Calculated properties

compound, symmetry, case, theory, result, measured
trigonal NaBaLaBr₆, "P3, #143", -, PBEsol, elastic constant C33 44.24 GPa; elastic constant C44 19.20 GPa; Poisson's ratio (Hill average) 0.303; longitudinal speed of sound in a polycrystal 3.204 km/s; transverse speed of sound in a polycrystal 1.704 km/s; elastic Debye temperature 183.2 K, -
hexagonal CdCeCu₂, "P6₃/mmc, #194", -, PBEsol, largest spin moment on one atom 0.105 μB, -
monoclinic FeMnO₃, "P2₁/m, #11", at a pressure of 8 GPa, LDA, density of states within about 0.2 eV of the Fermi level 0.489 states/eV per atom; spin polarisation near the Fermi level -59.32 %; largest spin moment on one atom 3.623 μB, -
orthorhombic iron metagermanate (FeGeO₃), "Cmcm, #63", -, r²SCAN, volume 9.4 Å³ per atom, FeGeO3 (C2/c): volume 11.36 Å³/atom (diffraction)
orthorhombic W₂VSnS₈, "Imm2, #44", biaxially strained by -0.75% in the (010) plane, r2SCAN+D3(BJ), longest distance from S to its first shell of neighbours 2.525 Å; strain normal to the (010) plane 0.398 %, -
rhombohedral La₄RhAg₂In, "R-3m, #166", biaxially strained by +3% in the (0001) plane, OFR2, density of states within about 0.2 eV of the Fermi level 0.851 states/eV per atom, -
Ag2NiSiTe4, I-42m, -, MACE-MPA-0 (machine-learned potential), volume 28.8 Å³ per atom, -
tetragonal Ti₂CrMo, "P4/mmm, #123", constrained to the V₂CrMo lattice, HSE06, density of states within about 0.2 eV of the Fermi level 0.571 states/eV per atom; spin polarisation near the Fermi level -17.37 %; largest spin moment on one atom 2.812 μB, -
rhombohedral Na₄HgP₂, "R-3m, #166", uniaxially strained by -1.5% along [0001], PBEsol+D3(BJ), theoretical band gap 1.00 eV, -
BiS2, C2/c, -, SevenNet-l3i5 (machine-learned potential), energy of formation -0.21 eV per atom, -
trigonal In₆Se₅S, "P3m1, #156", -, HLE17, mean electron mass 0.16 electron masses, -
Mg2SrUO6, R-3, -, PBEsol, elastic constant C33 231.1 GPa; elastic constant C44 46.04 GPa; Poisson's ratio (Hill average) 0.303; longitudinal speed of sound in a polycrystal 5.890 km/s; transverse speed of sound in a polycrystal 3.130 km/s; elastic Debye temperature 433.9 K, -